Simulation summary

Task: estimate the r²SCAN result for AgTlSe [Pnma].
Answer: bulk modulus 45 GPa

Task: estimate the PBE result for CuGaSe2 [P4/mmm, tetragonal] (uniaxial [001] strain of +3%, laterally clamped).
Answer: density of states within about 0.2 eV of the Fermi level 0.425 states/eV per atom and mean Fermi velocity 7.220 10⁵ m/s

Task: estimate the r²SCAN result for L10 MnPd [P4/mmm, tetragonal] (remark: not the ground state).
Answer: volume 15 Å³ per atom
In experiments on it, the volume is 14.84 Å³/atom (diffraction).

Q: What does PBEsol give for N2SiZn [R3m, rhombohedral] (remark: without LO-TO splitting)?
A: The top optical phonon is 1000 cm⁻¹.

Q: What does PBE give for C3Mo3Ni [Cmcm, orthorhombic]?
A: The energy of formation is 0.2 eV per atom.

Task: estimate the PBE result for As3Ga4P [I-42m, tetragonal].
Answer: lattice constant a 5.685 Å, lattice constant c 11.37 Å, density 4.832 g/cm³, mean distance to the nearest neighbour 2.432 Å, shortest distance from P to its first shell of neighbours 2.402 Å and longest distance from P to its first shell of neighbours 2.402 Å

Q: What does PBE give for B2 MnNi (at 4 GPa)?
A: The net moment is 2.2 μB per atom.

Task: estimate the HSEsol result for Yb2Ti2O7 [Fd-3m] (+4.5% biaxial strain in the (001) plane) (remark: 4f levels left out).
Answer: calculated band gap 3.6 eV

Task: estimate the PBE result for GdLaO8V2 [I-4m2, tetragonal] (remark: doubtful).
Answer: hole mass (harmonic mean over directions) 4.484 m_e

Q: What does PBEsol give for SrPbSn2O6 [P4/mmm] (on the lattice of CaPbSn2O6)?
A: The calculated smallest direct gap is 2.485 eV.

Q: What does vdW-DF2 give for Pt3NiAl4 [R3]?
A: The volume is 16 Å³ per atom.

Q: What does r²SCAN give for Mo2S8SnTi [C2/m, monoclinic] (ε_biax = +0.8% in the (001) plane)?
A: The lattice constant a is 11.89 Å, the lattice constant b is 6.699 Å, the lattice constant c is 7.398 Å, the density is 4.089 g/cm³, the mean distance to the nearest neighbour is 2.434 Å and the shortest distance from S to its first shell of neighbours is 2.408 Å.